Computed values

## LuThPd$_{2}$ in Amm2, No. 38
r²SCAN results
d$_{NN}$(Th–Pd): 2.89 Å
d$_{NN}$(Lu–Pd): 2.94 Å

## Sn4Te3Se in Cmmm
r²SCAN+rVV10 results
imaginary part of the dielectric constant due to interband transitions at 0.5 eV: 12
imaginary part of the dielectric constant due to interband transitions at 0.75 eV: 23
imaginary part of the dielectric constant due to interband transitions at 1 eV: 39
imaginary part of the dielectric constant due to interband transitions at 1.25 eV: 55
imaginary part of the dielectric constant due to interband transitions at 1.5 eV: 61
imaginary part of the dielectric constant due to interband transitions at 2 eV: 51

## La$_{2}$PdCu$_{5}$ in Cmcm, No. 63
r²SCAN results
heat of formation: -0.27 eV atom⁻¹

## BaCaPt2As2 in P-3m1
r²SCAN results
heat of formation: -1.13 eV atom⁻¹

## Ba$_{2}$CrHO$_{3}$ in Immm, No. 71
r²SCAN results
energy above hull (E$_{hull}$): 3 meV atom⁻¹
cohesive energy: 4.92 eV atom⁻¹
volumetric mass density: 6.07 g/cc

## LaAgAl6 in P4/mmm
r²SCAN results
per-atom electron population of the occupied Al(3p) states: 2.2
normalized first moment of the occupied Al 3p projected density of states about E$_{F}$: -3.50 eV

## CaNi$_{2}$(VO)$_{2}$(PO$_{4}$)$_{4}$ in Pmc2$_{1}$, No. 26
r²SCAN+U results
mean atoms-in-molecules (AIM) charge on Ca: 1.68 e
mean atoms-in-molecules (AIM) charge on Ni: 1.44 e
mean atoms-in-molecules (AIM) charge on V: 2.42 e
mean atoms-in-molecules (AIM) charge on P: 3.88 e
mean atoms-in-molecules (AIM) charge on O: -1.39 e

## Sr$_{6}$ScRu$_{2}$O$_{12}$ in C2/m, No. 12
r²SCAN results
g(E$_{F}$): 0.25 per eV per atom

## Ca$_{3}$Al$_{2}$(SeO$_{3}$)$_{6}$ in R-3c, No. 167
r²SCAN + SOC results
SOC-induced valence-band spin splitting: 0.00 meV
linear spin-splitting coefficient for holes: 0.00 eV Å
SOC-induced conduction-band spin splitting: 0.00 meV
conduction-band spin-splitting coefficient α: 0.00 eV Å

## K2GaP2 in P21/c
r²SCAN+rVV10 results
minimum P–P interatomic distance: 2.21 Å
d$_{NN}$(Ga–P): 2.27 Å
d$_{NN}$(K–P): 3.17 Å

## Ca$_{4}$Ag$_{2}$In in P6$_{3}$/mmc, No. 194
r²SCAN results
average volume per atom: 28.4 Å3/atom

## MgCrO4·5H2O in P-1
r²SCAN+rVV10 results
mean Mg Bader volume: 4.6 Å³
mean Cr Bader volume: 7.2 Å³
mean O Bader volume: 17.2 Å³
mean H Bader volume: 1.8 Å³

## Cr$_{3}$Co in Pm-3n, No. 223
r²SCAN results
elastic stiffness constant C$_{11}$: 314 GPa
elastic stiffness constant C$_{12}$: 39.4 GPa
elastic stiffness constant C$_{44}$: 90.1 GPa

## Mg$_{30}$ZnVO$_{32}$ in P4/mmm, No. 123
r²SCAN+U results
effective mass of electrons: 0.38 mₑ

## Lu$_{3}$NbO$_{7}$ in P-1, No. 2
HSE results
calculated bandgap energy: 4.31 eV
expt.: Lu3NbO7 (alloy, Fm-3m): band gap 3.8 eV (absorption edge in optical transmission)

## AlTeSe$_{4}$ in P2/m, No. 10
r²SCAN+rVV10 results
imaginary part of the dielectric constant due to interband transitions at 0.5 eV: 4.6
imaginary part of the dielectric constant due to interband transitions at 0.75 eV: 5.2
imaginary part of the dielectric constant due to interband transitions at 1 eV: 4.9
imaginary part of the dielectric constant due to interband transitions at 1.25 eV: 2.9
imaginary part of the dielectric constant due to interband transitions at 1.5 eV: 3.8
imaginary part of the dielectric constant due to interband transitions at 2 eV: 7.6

## NaZnInCl$_{4}$ in P2$_{1}$/m, No. 11
r²SCAN+rVV10 results
mean atoms-in-molecules (AIM) charge on Na: 0.89 e
mean atoms-in-molecules (AIM) charge on Zn: 1.14 e
mean atoms-in-molecules (AIM) charge on In: 0.84 e
mean atoms-in-molecules (AIM) charge on Cl: -0.72 e

## CaZn(SO4)2 in C2/m
r²SCAN results
d$_{NN}$(S–O): 1.46 Å
d$_{NN}$(Zn–O): 2.00 Å
d$_{NN}$(Ca–O): 2.36 Å

## Mn$_{5}$Sb(PO$_{4}$)$_{6}$ in P1, No. 1
r²SCAN+U results
average volume per atom: 12.5 Å3/atom

## KCaPrBr$_{6}$ in P-31c, No. 163
HSE results
remark: 4f levels left out
calculated bandgap energy: 5.38 eV

## LaAu$_{2}$GaAl in I-4m2, No. 119
r²SCAN results
imaginary part of the dielectric constant due to interband transitions at 0.5 eV: 45
imaginary part of the dielectric constant due to interband transitions at 0.75 eV: 31
imaginary part of the dielectric constant due to interband transitions at 1 eV: 23
imaginary part of the dielectric constant due to interband transitions at 1.25 eV: 25
imaginary part of the dielectric constant due to interband transitions at 1.5 eV: 19
imaginary part of the dielectric constant due to interband transitions at 2 eV: 19

## LaPt$_{2}$SbAs in P4/nmm, No. 129
r²SCAN results
magnitude of e²qQ/h at the Sb site: 9.67 MHz
highest NQR transition frequency for Sb: 2.90 MHz
principal component of the electric field gradient at the arsenic site: -5.43 ×10²¹ V/m²
EFG asymmetry parameter η at the As site: 0.00
magnitude of e²qQ/h at the As site: 40.8 MHz
highest NQR transition frequency for As: 20.4 MHz

## YCu2Ga5 in Immm
r²SCAN results
imaginary part of the dielectric constant due to interband transitions at 3 eV: 17
imaginary part of the dielectric constant due to interband transitions at 5 eV: 6.5

## CoTa$_{2}$F$_{12}$ in P-1, No. 2
r²SCAN+U+rVV10 results
magnetic moment at the Co site: 2.65 μB

## Mo$_{2}$RhIr$_{5}$ in Amm2, No. 38
r²SCAN results
mean atoms-in-molecules (AIM) charge on Mo: 1.18 e
mean atoms-in-molecules (AIM) charge on Rh: -0.19 e
mean atoms-in-molecules (AIM) charge on Ir: -0.44 e

## Ca3Th2PuN6 in C2/m
r²SCAN results
effective mass of electrons: 8.70 mₑ

## NiNb3Se6 in P6322
r²SCAN results
mean atoms-in-molecules (AIM) charge on Ni: 0.64 e
mean atoms-in-molecules (AIM) charge on Nb: 1.42 e
mean atoms-in-molecules (AIM) charge on Se: -0.82 e

## Ag2(SO4)F in C2
r²SCAN+rVV10 results
plasma frequency: 2.02 eV
v$_{F}$,rms: 1.72 ×10⁵ m/s
interconnect figure of merit ρλ: 23.0 ×10⁻¹⁶ Ω m²
ω$_{p}$,min: 0.66 eV
largest principal value of ω$_{p}$: 2.89 eV
ρλ along the most favorable axis: 11.9 ×10⁻¹⁶ Ω m²

## Ca$_{3}$Pd$_{2}$Pt in P4/mmm, No. 123
r²SCAN results
elastic stiffness constant C$_{11}$: 93.6 GPa
elastic stiffness constant C$_{12}$: 53.5 GPa
elastic stiffness constant C$_{13}$: 53.3 GPa
elastic stiffness constant C$_{33}$: 91.8 GPa
elastic stiffness constant C$_{44}$: 30.2 GPa
elastic stiffness constant C$_{66}$: 31.0 GPa

## Rb$_{2}$Zn$_{3}$S$_{4}$ in Ibam, No. 72
HSE results
calculated minimum direct band gap: 3.83 eV
calculated fundamental gap including spin–orbit effects: 3.81 eV

## triclinic lithium uranium molybdenum oxide (Li2UMoO6) in P1
r²SCAN+U results
average molybdenum spin moment with its induced spin polarisation included: 2 μB

## CaSnGe in P3m1, No. 156
r²SCAN results
product of resistivity and electron mean free path along the least favourable axis: 163 ×10⁻¹⁶ Ω m²